DFT results

DFT-PBEsol gives K6Si2O7 in P21/c, no. 14 a formation energy per atom of -2.22 eV per atom.

SevenNet-0 (machine-learned potential) predicts that 3C-GaP has a formation energy per atom of -0.42 eV per atom. In the lab, GaP (F-43m) shows a formation enthalpy of -103 kJ/mol (from red phosphorus, at 298 K, by solution calorimetry in liquid tin).

DFT (LDA) predicts that scheelite-type ReAgO4 (remark: doubtful: it includes the strain energy of another functional's geometry) has a formation energy per atom of -1.52 eV per atom. As measured, it has a formation enthalpy of -176 kcal/mol, or -1.27 eV/atom (298 K).

DFT-PBEsol gives Ga2AlAs3 in Cmc21, no. 36 a formation energy per atom of -0.34 eV per atom.